Calculated properties

r²SCAN+U gives NaFeF6 (P42nm) a calculated band gap of 2.48 eV.
GGA-PBE gives Ni11Zr9 (I4/m) an E_f of -0.40 eV/atom.
r²SCAN gives uranium diantimonide (USb2) (P4/nmm) an average volume per atom of 28.0 Å^3/atom. As measured, USb2 (P4/nmm) has a volume of 26.59 Å³/atom (diffraction).
r²SCAN predicts that BeGeP2 (I-42d) has a magnetization M of 0.00 μB/atom.